Simulation summary

r2SCAN+SOC gives InGaSbAs (space group P4/nmm) an E_f of 0.00 eV per atom.

PET-OMAD-S (machine-learned potential) gives tetragonal ReAlPb (space group P4/nmm) an E_f of 0.27 eV per atom.

r²SCAN gives monoclinic MgPbHg2S4 (space group Cm) an E_f of -0.62 eV per atom.

In experiments on Cu3AsSe4 (I-42m), the formation enthalpy is -150 kJ/mol, or -0.19 eV per atom (at 298 K, by electromotive force measurements). GGA-PBEsol predicts that cubic Cu3AsSe4 (space group P-43m) has an E_f of -0.13 eV per atom.

HSE gives trigonal Sc2CuGa3 (space group P3m1) an E_f of -0.63 eV per atom.

PET-MAD-S 1.6 (machine-learned potential) gives monoclinic CdZn3Hg2S5Se (space group Cm) an E_f of -0.69 eV per atom.

HSE gives CuAgGa4As2Te4 (space group C222) an E_f of -0.40 eV per atom.

GGA-PBEsol predicts that rhombohedral Mg2In3GaO8 (space group R-3m) has an E_f of -1.98 eV per atom.

GGA-PBEsol predicts that orthorhombic Mg2ZnSSe2 (space group Imm2) has an E_f of -1.07 eV per atom.

HSE predicts that Zr2VC3 (space group I4/mmm) (remark: doubtful: it includes the strain energy of another functional's geometry) has an E_f of -0.67 eV per atom.

r²SCAN gives orthorhombic Au3Cu2 (space group Immm) an E_f of -0.05 eV per atom.

PET-OMat-S (machine-learned potential) predicts that rhombohedral Na2ScInBr6 (space group R3) has an E_f of -1.58 eV per atom.